| Formula | Space group | System | Functional | Volume [Å³ per atom] | experiment |
|---|---|---|---|---|---|
| MgZnO$_{2}$ | #115 | - | PET-OMat-S (machine-learned potential) | 12 | - |
| SnGeO$_{2}$ | #129 | (001) in-plane biaxial strain of +1.5% | rev-vdW-DF2 | 16 | - |
| ZrTiGe$_{2}$S$_{8}$ | #71 | - | MACE-MPA-0 (machine-learned potential) | 21 | - |
| Sc3GaN4 | R-3m | - | TPSS | 11 | - |
| MgCuZnO$_{3}$ | #156 | - | PBEsol | 12 | - |
| MnFeNi6 | P4/mmm | +1.6% biaxial strain in the (001) plane | MEAM (force field) | 11 | - |
| MoSeTe | R3m | - | SevenNet-0+D3(BJ) (machine-learned potential) | 22 | - |
| Hf$_{3}$SnO$_{8}$ | #25 | - | PET-MAD-S 1.6 (machine-learned potential) | 11 | - |
| Ni | - | - | LDA | 10 | volume = 10.94 Å³/atom (diffraction) |
| SrAg$_{2}$Si$_{2}$ | #139 | at 3 gigapascals | PBE | 20 | SrAg2Si2 (I4/mmm) at ambient pressure: volume = 20.11 Å³/atom (diffraction) |
| ScB$_{5}$N$_{6}$ | #38 | - | PBE+D3(BJ) | 10 | - |
| CeO$_{2}$ | #136 | - | PBE | 16 | CeO2 (Fm-3m): volume = 13.20 Å³/atom (diffraction) |
| InGaNSb | #160 | (0001) in-plane biaxial strain of +1% | PBEsol | 22 | - |
| 24R-SiC | - | under uniaxial strain of +1.5% in the [0001] direction | LDA | 10 | unstrained SiC (24-layer polytype, R3m): volume = 10.37 Å³/atom (diffraction) |
| CaCrCl$_{5}$ | #15 | - | PET-OMat-S (machine-learned potential) | 26 | - |
| CoCu | P-6m2 | - | SevenNet-0 (machine-learned potential) | 11 | - |
| HfVTiN3 | P-3m1 | P-3m1 order with 0% unlike pairs | PET-OMat-S (machine-learned potential) | 10 | - |
| PbZn$_{5}$S$_{3}$Se$_{3}$ | #8 | - | PBEsol | 23 | - |
| Mg4ZrSiO8 | C2/m | - | SevenNet-l3i5 (machine-learned potential) | 11 | - |
| Ga$_{2}$NP | #187 | - | vdW-DF-cx | 20 | - |
| Cd$_{3}$HgTe$_{4}$ | #215 | (001) in-plane biaxial strain of +2% | BLYP | 40 | - |
| Ru$_{11}$Pt | #25 | under uniaxial strain of +0.75% in the [100] direction | PET-OMat-S (machine-learned potential) | 14 | - |
| AlAg | #221 | - | MACE-MPA-0 (machine-learned potential) | 17 | AlAg (R-3m): volume = 17.18 Å³/atom (diffraction) |
| Ruddlesden-Popper Ba$_{2}$SnO$_{4}$ | - | (001) in-plane biaxial strain of +1.5% | rigid-ion Morse (force field) | 17 | unstrained Ba2SnO4 (I4/mmm): volume = 16.17 Å³/atom (diffraction) |
| Cu$_{6}$InSn | #123 | - | PBE | 15 | - |
| Pb$_{2}$HfTiO$_{6}$ | #44 | - | BLYP | 14 | - |
| Co$_{2}$IrNiAs$_{2}$ | #189 | (0001) in-plane biaxial strain of -1% | PBE | 13 | - |
| MnFe$_{7}$ | #65 | (010) in-plane biaxial strain of -0.5% | PBEsol | 11 | - |
| CoPdPt$_{2}$Ge$_{2}$Si$_{2}$ | #107 | - | revPBE | 15 | - |
| NiCdZnO$_{3}$ | #44 | - | MACE-MPA-0 (machine-learned potential) | 14 | - |
| NaLaO2 | R-3m | - | SevenNet-l3i5 (machine-learned potential) | 17 | - |
| rutile GeO$_{2}$ | - | - | PBE | 10 | volume = 9.26 Å³/atom (diffraction) |